{"compound": "CrAsTe3", "space_group": "R-3m", "method": "r2SCAN+rVV10", "calculated density [g/cm3]": 6.26, "cohesive energy of the solid [eV atom⁻¹]": 3.06}
{"compound": "Cs2InCl5", "space_group": "Pnma", "method": "r2SCAN+rVV10", "magnetic moment [Bohr magnetons per atom]": 0.0}
{"compound": "K3Si5B11", "space_group": "Cm", "method": "r2SCAN+rVV10", "calculated density [g/cm3]": 2.41, "energy relative to competing phases [meV atom⁻¹]": 83, "cohesive energy of the solid [eV atom⁻¹]": 5.08}
{"compound": "Co7Ge", "space_group": "P-6m2", "method": "r2SCAN", "volume per atom [Å^3/atom]": 11}
{"compound": "Ra2FeRuO6", "space_group": "P-6m2", "method": "r2SCAN+U", "ΔE_f [eV atom⁻¹]": -2.2}
{"compound": "AgPb2BiTe4", "space_group": "Cmmm", "method": "HSE06", "theoretical band gap [eV]": 0.0}
{"compound": "M-type lutetium orthotantalate", "method": "HSE06", "magnetic moment [Bohr magnetons per atom]": 0.0}
{"compound": "RbTcF4", "space_group": "C2/c", "method": "r2SCAN+rVV10", "magnetic moment [Bohr magnetons per atom]": 0.0}
{"compound": "ordered TiNBr0.5Cl0.5", "space_group": "Pmm2", "method": "r2SCAN+D3", "calculated density [g/cm3]": 3.81, "energy relative to competing phases [meV atom⁻¹]": 2}
{"compound": "Ni3Cd2S2", "space_group": "R-3m", "method": "r2SCAN", "volume per atom [Å^3/atom]": 16}
{"compound": "LaFe2Rh2", "space_group": "I4/mmm", "method": "PBE", "volume per atom [Å^3/atom]": 18}
{"compound": "YCd2", "space_group": "P4/nmm", "method": "r2SCAN", "volume per atom [Å^3/atom]": 24, "experimental value": "YCd2 (P-3m1): volume = 24.09 Å³/atom (diffraction)"}
{"compound": "RbCuO", "space_group": "I4/mmm", "method": "HSE06", "theoretical band gap [eV]": 2.8}
{"compound": "CsKNaSb", "space_group": "R3m", "method": "r2SCANh", "magnetic moment [Bohr magnetons per atom]": 0.0}
{"compound": "Ta3RuB4", "space_group": "Immm", "method": "PBE", "volume per atom [Å^3/atom]": 12}
{"compound": "Yb3Ga4Al5", "space_group": "P4/mmm", "system": "compare: mixture", "method": "PBE", "volume per atom (PBE) [Å^3/atom]": 18.90, "GGA-PBE formation energy E_form [eV atom⁻¹]": -0.379}
{"compound": "CsCaBi", "space_group": "P4/nmm", "system": "temperature: 300, doping: 20", "method": "scattering in proportion to the density of states in r2SCAN with spin-orbit coupling", "Seebeck coefficient α with DOS-proportional scattering at an n-type carrier density of 10²⁰ cm⁻³ and 300 K [μV K⁻¹]": 9, "thermoelectric power for 10²⁰ holes/cm³ at room temperature in the DOS scattering model [μV K⁻¹]": 118}
{"compound": "Cs2CuBeF6", "space_group": "Pc", "method": "r2SCAN", "theoretical smallest direct band-gap energy E_g,dir [eV]": 1.53}
{"compound": "TlScO2", "space_group": "Pmmn", "method": "r2SCAN", "ΔE_f [eV atom⁻¹]": -2.6}
{"compound": "LaMg2Ga2", "space_group": "I4/mmm", "method": "the RPA on formation and cohesion (on PBEsol's orbitals)", "formation energy in the random phase approximation [eV atom⁻¹]": -0.49}
{"compound": "trirutile Cr2MoO6", "method": "a test of r2SCAN+U's magnetic order (no splitting calculated)", "HSE06-calculated average altermagnetic (AM) splitting of opposite-spin bands [eV]": 0.000}
{"compound": "ZnNi4GeO8", "space_group": "F-43m", "method": "r2SCAN+U", "ΔE_f [eV atom⁻¹]": -1.4}
{"compound": "Y2Bi2Th3O12", "space_group": "I4/mmm", "method": "r2SCAN+rVV10", "ΔE_f [eV atom⁻¹]": -3.4}
{"compound": "BaRe2Ir4P2", "space_group": "P4/mmm", "method": "r2SCAN", "volume per atom [Å^3/atom]": 17}